Calculated properties

Calculations on a freestanding sheet of GeBiSbSe$_{4}$ with r2SCAN (remark: doubtful) yield an ionisation energy of 4.9 eV.

With PBEsol, we obtain for the Fe$_{2}$MoB$_{4}$(001) surface (Immm, orthorhombic) (d$_{slab}$ = 12.5 Å) a net spin moment of 0.3 Bohr magnetons per atom.

Calculations on the GeSi$_{3}$(100) surface (Pmn2$_{1}$, orthorhombic) (H-passivated thin film, t = 11.6 Å) with r2SCAN yield an ionisation energy of 4.7 eV.

Calculations on the (010) surface of marcasite-type OsP2 (Pnnm) (5.9 Å film) with r2SCAN yield a surface energy of 2.0 J m⁻².

With PBEsol, we obtain for the C49 TiSi$_{2}$(001) surface (d$_{slab}$ = 7.2 Å) a WF of 4.3 eV. When TiSi2 (Fddd) is measured, the work function is 4 eV (approximate mid-value of reported values).

With PBE, we obtain for HfVS4 (P2/c) (remark: doubtful: it includes the strain energy of another functional's geometry) a ΔE$_{f}$ of -1.2 eV/atom.

With PBEsol, we obtain for a (001) film of SnGeO4 (about 8 Å thick ({101} on the underlying tetragonal axes), with S for the outermost O) an average nearest-neighbor distance of 1.995 Å, a thickness t measured between outermost atomic centres of 7.983 Å and a nearest-neighbour distance from a substitution site to the rest of the slab of 2.237 Å.

With PBE, we obtain for Li$_{2}$CO$_{3}$ (P2$_{1}$/m, monoclinic) a CBM effective mass of 1.65 mₑ.

With optB86b-vdW, we obtain for Sn substituting for Ga in Sc2GaAlO6 (R3) (1 in 4) a total magnetization of the cell of 0.999 μB and a maximum site-projected spin moment of 0.331 μB.

With PBEsol, we obtain for the AlGaTaSc(110) surface (Pmm2, orthorhombic) (d$_{slab}$ = 9.4 Å) a WF of 4.4 eV.

With LDA, we obtain for MoWS$_{4}$ (P-6m2, hexagonal) ((0001) biaxial strain, ε$_{∥}$ = +3%) a calculated largest eigenvalue gap in the neighborhood of the Fermi level of 0.390 eV and a calculated occupied-unoccupied gap of 0.390 eV. When unstrained MoWS4 (alloy, P63/mmc) is measured, the band gap is 1.4 eV (photoluminescence at ambient conditions).

Calculations on the SnAg$_{3}$P$_{7}$(010) surface (P2$_{1}$/m, monoclinic) (d$_{slab}$ = 16.5 Å) with r2SCAN+D3(BJ) (remark: doubtful: it includes the strain energy of another functional's geometry) yield a surface energy of 1.2 J m⁻².

Calculations on WCu$_{2}$S$_{2}$Se$_{2}$ (Cmm2, orthorhombic) with optB88-vdW yield a hole effective mass (harmonic mean over directions) of 0.750 mₑ.

Calculations on InSc$_{4}$Gd$_{3}$O$_{12}$ (P3m1, trigonal) with B3LYP yield a maximum site-projected spin moment of 6.805 μB.

Calculations on a neutral Ga vacancy defect in Al$_{2}$GaInO$_{6}$ (R3, rhombohedral) (supercell size: 40 atoms, reference: pure elements) with PBE yield a defect formation energy of 7.9 eV.

With r2SCAN, we obtain for the (101) surface of LaFe2Ge2 (I4/mmm) (3.8 Å film) (remark: doubtful) a WF of 4.8 eV.

Calculations on Se substituting for S in Pb2TeS (R-3m) (under -1.5% of biaxial strain in the (0001) plane ({111} on the underlying cubic axes), 1 in 7) with PBE yield a calculated largest eigenvalue gap in the neighborhood of the Fermi level of 0.326 eV and a calculated occupied-unoccupied gap of 0.326 eV.

With PET-OMAD-S (machine-learned potential), we obtain for a freestanding sheet of GaIn$_{2}$Se$_{3}$ an enthalpy of mixing from the two-dimensional end members GaSe and InSe of the same structure type of 3.456 meV/atom.

With r2SCAN+D3(BJ)-ATM, we obtain for a freestanding sheet of GaTeCl (Pnnm, orthorhombic) (3 layers thick) an ionisation energy of 6.8 eV.

Calculations on the ilmenite SnCdO$_{3}$(0001) surface (R-3, rhombohedral) (d$_{slab}$ = 5.0 Å) with MACE-MPA-0 (machine-learned potential) yield a surface energy of 0.6 J m⁻².

With r2SCAN, we obtain for a neutral Pt vacancy defect in PtZrGe$_{2}$ (Pmn2$_{1}$, orthorhombic) (supercell of 32 atoms) a density of states within about 0.4 eV of the Fermi energy of 0.357 states/eV per atom.

Calculations on the alpha-quartz SiO$_{2}$(0001) surface (P3$_{1}$21, trigonal) (d$_{slab}$ = 7.4 Å) with PBE yield an ionisation energy of 8.4 eV. Experimentally, SiO2 (amorphous) has an ionisation energy of 9.4 eV.

Calculations on the rocksalt InTe(001) surface (d$_{slab}$ = 18.5 Å) with PBE yield a density of states within about 0.2 eV of the Fermi energy of 0.448 states/eV per atom.

Calculations on Pt$_{3}$PdGeSi$_{3}$ (Pm, monoclinic) with r2SCAN (remark: doubtful: the average over energy may be far from the value at the Fermi level itself, and can even change the other way) yield a density of states within about 0.4 eV of the Fermi energy of 0.248 states/eV per atom.